Simulation summary

hexagonal Ba1 Se3 Ta1 in P6_3/mmc; r²SCAN+rVV10; formation enthalpy -1.53 eV per atom
stannite copper zinc tin sulfide; HSE06; HSE06 Fermi surface complexity factor for electrons 0.9; HSE06 conduction-band effective mass in the light-mass direction 0.19 m_e; maximum eigenvalue of the electron effective mass tensor at the HSE06 level 0.19 m_e; minimum vertical separation between the two lowest conduction bands near the CBM (HSE06) 1.65 eV; assured electron complexity factor (HSE06) 0.9; assured electron density-of-states effective mass (HSE06) 0.18 m_e
tetragonal Al4 V2 Zr1 in I4/mmm; r2SCAN; volume per atom 16.1 Å^3/atom
monoclinic C3 N6 Sm2 in C2/m; r2SCAN; ε_elec from r2SCAN 4.25
sulvanite-type copper niobium sulfide; Boltzmann equation in r²SCAN; coherence fraction κ_C/(κ_P + κ_C) at room temperature from r2SCAN BTE calculations 2.73 %; anisotropy factor κ_lat(max)/κ_lat(min) at room temperature from the BTE with the r2SCAN meta-GGA 1.00; smallest principal value of the lattice thermal conductivity tensor at room temperature calculated with the r²SCAN functional 4.24 W/m·K; mean fractional phonon linewidth at room temperature from r²SCAN Boltzmann transport calculations 2.39 %; average κ_L at room temperature (BTE, r2SCAN) 4.24 W/m·K; vs lab value: thermal conductivity 2.71 W/(m K) (polycrystal, 323 K, laser flash)
tetragonal Ga4 Sb2 Sn1 Te1 in I-42m; r²SCAN+rVV10; formation enthalpy -0.19 eV per atom
trigonal Ge1 I1 Na1 O6 in P312; Boltzmann equation in r²SCAN; coherence fraction κ_C/(κ_P + κ_C) at room temperature from r2SCAN BTE calculations 1.61 %; anisotropy factor κ_lat(max)/κ_lat(min) at room temperature from the BTE with the r2SCAN meta-GGA 9.22; lattice thermal conductivity along the least conductive direction at room temperature (BTE, r2SCAN) 1.72 W/m·K; mean fractional phonon linewidth at room temperature from r²SCAN Boltzmann transport calculations 1.44 %; average κ_L at room temperature (BTE, r2SCAN) 11.12 W/m·K; r2SCAN orientationally averaged lattice thermal conductivity κ_lat for 20 nm grains at room temperature 4.11 W/m·K
monoclinic potassium nitrite in Cm; rev-vdW-DF2; formation enthalpy -1.03 eV per atom; vs lab value: formation enthalpy -370.2 kJ/mol (monoclinic, 298 K)